crystal, symmetry, system, method, remark, result, experiment
GeSiCSn, Cc, at 5 GPa, LDA, -, cell volume per atom 16.6 Å³/atom, -
trigonal ordered Sn₀.₂₅Si₀.₇₅O₂, P3, -, MACE-MPA-0+D3(BJ) (machine-learned potential), doubtful: the cell and its end members may not have kept one structure, alloy formation enthalpy from the P6322 parent compounds SiO₂ and SnO₂ 10.60 meV atom⁻¹, -
rhombohedral InGa₃P₃Sb, R3m, -, HSE06, -, CBM effective mass 0.09 m_0, -
LuTiSn, P4/nmm, -, PBEsol, -, N(E) within ~0.2 eV of EF 0.909 states/eV per atom; orientationally averaged unscreened plasma frequency 2.546 eV; free-carrier plasma energy in the ab plane 2.859 eV; Drude plasma frequency for light polarized along c 1.758 eV; mean ρ0 × λ over crystal directions 21.20 10⁻¹⁶ Ω m²; basal-plane ρλ 16.70 10⁻¹⁶ Ω m², -
AgCuGa2Te2S2, C2, -, N12, doubtful: the gap is so narrow that the bands may be inverted, harmonic average of the effective mass of holes over crystal directions 0.169 m_0, -
cubic sodium antimonide, Fm3̄m, -, N12-SX, -, theoretical lowest direct bandgap 0.912 eV, "Na3Sb (hexagonal, Na3As type, P63/mmc): band gap 1.1 eV (n-type)"
zinc-blende cadmium selenide, F4̄3m, under biaxial strain of -3% in the (111) plane, WC, -, strain energy 13.59 meV atom⁻¹; direction-averaged in-plane stress σip (positive for tension) -2.600 GPa, -
monoclinic Cs₂K₂Cd₄AsP₃, Cm, -, vdW-DF2, doubtful: it includes the strain energy of another functional's geometry, alloy formation enthalpy from the P3̄m1 parent compounds CsKCd₂P₂ and CsKCd₂As₂ 2.720 meV atom⁻¹, -
SrV2O6, C2/m, -, WC, doubtful: it includes the strain energy of another functional's geometry, ΔHf -2.63 eV/atom, -
orthorhombic Ba₂Au₃Si, Pmm2, -, PBEsol, -, minimum optical phonon frequency ω_min at the Γ point (imaginary modes negative) 51.34 cm-1; electron-phonon coupling strength λ 0.600; electron mean free path at room temperature 4.101 nm, -
orthorhombic GaAlB₂Sb₄, Pmm2, -, SCAN, doubtful: the gap is so narrow that the bands may be crossed or inverted, theoretical lowest direct bandgap 0.054 eV, -
tetragonal Pd₂PtAl₃, P4/mmm, -, r2SCAN, -, theoretical band-gap energy 0.00 eV, -
monoclinic KTlIn₂Cl₄, P2/m, -, SevenNet-0 (machine-learned potential), -, cell volume per atom 33.3 Å³/atom, -
monoclinic Rb₂BaThS₄, P2/m, at the lattice parameters of Rb₂BaThSe₄, HISS, -, theoretical band-gap energy 3.60 eV, -
tetragonal tungsten(VI) oxide, P4̄2₁m, under biaxial strain of +0.75% in the (001) plane, HSE06, -, minimum optical phonon frequency ω_min at the Γ point (imaginary modes negative) 54.94 cm-1, -
monoclinic BaFeSO, P2₁/m, -, PET-OMat-S (machine-learned potential), -, "modulus of rigidity (Hill average) 29.99 GPa; Young's modulus E in the Hill approximation 74.31 GPa; max. Γ phonon freq. (computed cell) 600.5 cm-1; polycrystalline Poisson's ratio ν (Hill average) 0.239; speed of sound (longitudinal, polycrystalline) 4.280 km s⁻¹; isotropic aggregate VS 2.507 km s⁻¹", -
monoclinic molybdenum diarsenide, C2/m, -, PET-MAD-S 1.6 (machine-learned potential), -, cell volume per atom 17.2 Å³/atom, MoAs2 (C2): volume 16.77 Å³/atom (diffraction)
monoclinic Ga₃AlSb₂PN, Pm, -, r2SCAN, -, N(E) within ~0.4 eV of EF 0.093 states/eV per atom; max. Γ phonon freq. (computed cell) 512.3 cm-1; alloy formation enthalpy from the Pmm2 parent compounds Ga₃AlSb₃N and Ga₃AlP₃N 14.19 meV atom⁻¹, -
trigonal NiRhAl₂, P3m1, -, PBEsol, -, "mean ρ0 × λ over crystal directions 9.617 10⁻¹⁶ Ω m²; basal-plane ρλ 7.656 10⁻¹⁶ Ω m²; product of resistivity and electron mean free path along the c direction 19.72 10⁻¹⁶ Ω m²; polycrystalline Poisson's ratio ν (Hill average) 0.315; speed of sound (longitudinal, polycrystalline) 5.957 km s⁻¹; isotropic aggregate VS 3.098 km s⁻¹", -
rhombohedral Na₂HfTeO₆, R3̄, -, PBEsol, without LO-TO splitting, maximum zone-center phonon frequency (no LO-TO splitting) 838 cm-1, -
monoclinic Ca₃Zn₂P₄, C2/m, -, HSE12s+SOC, -, cell volume per atom 20.6 Å³/atom, -
NaBaSeF, P4/nmm, on the lattice of NaBaTeF, GW (G0W0@HSE06), -, theoretical lowest direct bandgap 4.304 eV, -
triclinic SnZrI₅Cl, P1, -, r2SCAN, -, ΔHf -1.14 eV/atom, -
Hg2Te2Se3S, Cm, +0.75% biaxial strain in the (001) plane, rVV10, -, strain energy 0.877 meV atom⁻¹; direction-averaged in-plane stress σip (positive for tension) 0.661 GPa, -